First-principles data

We ran DFT-HSE06 on CuCdInS3 (Cm) and found that its conduction-band effective mass is 0.14 m0. We ran HISS on Ir$_2$AgZn$_3$ intermetallic (Cmmm) and found that its theoretical electronic band gap is 0.00 eV. We ran PET-OMat-S (machine-learned potential) on Zr3Cu3SiGe2 (P-62m) and found that its E$_f$ is -0.57 eV atom⁻¹. When YCo$_2$Ge$_2$ (yttrium cobalt germanide) (I4/mmm) ((001) in-plane biaxial strain of +1.5%) is calculated with MACE-MPA-0 (machine-learned potential), the ΔE vs. the undeformed cell is 4.130 meV per atom and the mean in-plane stress σ$_∥$ (positive = tensile) is 2.746 GPa. We ran DFT-PBEsol on CaTaIr intermetallic (P4/nmm) (lattice parameters set to CaHfIr values) and found that its phonon resistivity ρ$_{ph}$ perpendicular to c at T = 300 K is 11.32 μΩ·cm, its 300 K lattice-scattering resistivity along c is 69.31 μΩ·cm, its electron-phonon coupling parameter is 0.206 and its electron mean free path at 300 K is 10.74 nm. We ran PET-MAD-S 1.6+D3(BJ) (machine-learned potential) on BeS (beryllium sulfide) (P$\bar{3}$m1) and found that its volume is 15.6 Å3/atom. We ran rev-vdW-DF2 on AgAl$_5$ intermetallic (C2/m) and found that its D(E) averaged from about 0.4 eV below to about 0.4 eV above E$_F$ is 0.370 states/eV per atom. When Ag$_3$P (silver phosphide) (Pmmn) is calculated with r2SCAN-L, the theoretical electronic band gap is 0.00 eV. We ran DFT-PBEsol on Pt$_2$CoAl$_3$ intermetallic (P4/mmm) (uniaxially strained by -1.5% along [110]) and found that its frequency of the lowest Γ-point optical mode (negative values denote imaginary frequencies) is 50.20 cm^-1. When La$_7$Tl intermetallic (Fm$\bar{3}$m) is calculated with SevenNet-0 (machine-learned potential), the bulk modulus B is 28 GPa. When BaY intermetallic (P$\bar{3}$m1) is calculated with HSE03+SOC (remark: doubtful), the ⟨v$_F$⟩ is 2.028 10⁵ m/s. We ran r2SCAN+D3(BJ) on HfS$_2$ (hafnium sulfide) (Fd$\bar{3}$m) (remark: without LO-TO splitting) and found that its highest phonon wavenumber at q = 0 (without LO–TO splitting) is 341 cm^-1. In the lab, HfS2 (P-3m1) shows a highest zone-centre phonon of 336 cm⁻¹ (single crystal, Raman scattering). When Nb$_2$Au intermetallic (P4/nmm) is calculated with DFT-r2SCAN, the resistivity ρ at 300 K is 28.8 μΩ·cm. We ran DFT-HSE06 on YGe$_3$ (yttrium germanide) (Cmcm) ((010) in-plane biaxial strain of +2.4%) and found that its frequency of the lowest Γ-point optical mode (negative values denote imaginary frequencies) is -44.01 cm^-1. When Pb$_3$HgS$_4$ (lead mercury sulfide) (P4/mmm) is calculated with DFT-HSE06, the volume is 25.4 Å3/atom. We ran DFT-r2SCAN on Ca$_2$Mg$_4$Te$_3$S$_3$ (C2/m) and found that its hole effective mass m$_h$* harmonically averaged over directions is 0.438 m0, its G$_{VRH}$ is 28.71 GPa, its polycrystalline Young's modulus (Hill) is 71.37 GPa, its highest Γ-point phonon frequency of the simulation cell is 320.2 cm^-1, its energy relative to the composition-weighted average of CaMg$_2$S$_3$ and CaMg$_2$Te$_3$ in their P$\bar{3}$m1 forms is 88.15 meV per atom and its Poisson's ratio ν$_H$ in the Hill approximation is 0.243. When CdZnSe$_2$ (cadmium zinc selenide) (I$\bar{4}$2d) is calculated with evGW0@r2SCAN, the theoretical electronic band gap is 2.06 eV. Experimentally, CdZnSe2 (alloy, F-43m) has a band gap of 2.1 eV (experimental value quoted from Adachi's 2009 compilation). We ran rev-vdW-DF2 on CdI2-type SiS$_2$ and found that its theoretical minimum direct energy gap is 1.939 eV. We ran DFT-PBEsol on Cd$_2$Mg$_2$SSe$_3$ (P3m1) and found that its E$_f$ is -0.91 eV atom⁻¹. When Cd$_4$S$_3$Se (I4/mmm) is calculated with DFT-PBEsol, the D(E) averaged from about 0.2 eV below to about 0.2 eV above E$_F$ is 0.198 states/eV per atom. We ran PET-OMAD-S (machine-learned potential) on Sc$_2$O$_3$ (scandium oxide) (R$\bar{3}$) and found that its bulk modulus B is 144 GPa. In the lab, Sc2O3 (Ia-3) shows a bulk modulus of 188 GPa (isothermal). We ran DSH on Sr2CdO3 (Imm2) (+0.8% biaxial strain in the (001) plane) and found that its theoretical electronic band gap is 3.86 eV. We ran DFT-HSE06 on Cr$_2$AlB$_2$ MAB phase and found that its volume is 9.1 Å3/atom. When Zn2HfO4 (Cmmm) is calculated with DFT (LDA), the theoretical minimum direct energy gap is 2.514 eV.